Compound  Symmetry  Case  experimental value  Method  Result
β-Fe2O(PO4)  I41/amd  -  Fe2O(PO4) (Pnma): ordered moment = 4.22 μB (for Fe, the larger of two iron sites, at 12.1 K)  r²SCAN+rVV10  largest site-resolved magnetic moment 3.72 μ_B; magnetization 0.00 T; spin polarization ratio at the Fermi energy (absolute value) 0.0 %; energy of the lowest non-ferromagnetic order relative to the ferromagnetic state -86 meV per magnetic atom
LiNiVF7  C2  -  -  r²SCAN+U  formation energy with respect to competing phases 20 meV per atom
barium monosilicide (BaSi)  Cmcm  -  -  r²SCAN  net magnetization 0.00 μB/atom
CsNaCoO3  Cmcm  -  -  r²SCAN+U  ρ 4.85 g/cm3
Zr2SnSe6  P-31m  -  -  optB88-vdW  ρ 5.42 g/cm3; density of states at the Fermi level 0.18 per eV per atom
BaCo2O4  Ima2  -  -  r²SCAN+U  E_form -1.73 eV atom⁻¹
magnesium iodate (Mg(IO3)2)  P2_1  -  -  PBE0  volume 15.4 Å³/atom
ScFe6Co6  C2/m  transition: Curie  -  PBE force theorem, mean field  MFA Curie temperature from force-theorem Jij 2034 K
Mg3Zr2F14  C2/m  -  -  HSE  theoretical Eg (direct) 7.30 eV
RbLa2CuS4  Cmcm  -  -  r²SCAN  volume 26.6 Å³/atom
Gd2Cr2C3  C2/m  -  -  r²SCAN  E_form -0.28 eV atom⁻¹
neodymium vanadate (NdVO4)  I4_1/amd  temperature: 1200  -  PET-OMat corrected by r²SCAN, by classical dynamics at 300 K  linear thermal expansivity at 300 K by molecular dynamics using an interatomic potential corrected by density functional theory 4.9 ppm/°C
Sr2PdSb  Fm-3m  -  -  r²SCAN  volume 29.1 Å³/atom
V3O7  P21/m  -  -  r²SCAN+rVV10  volume 12.2 Å³/atom
Ca2Re2Si2B  I4/mmm  -  -  r²SCAN  net magnetization 0.00 μB/atom
FrAs4O6Cl  P6/mmm  -  -  r²SCAN+rVV10  volume 19.2 Å³/atom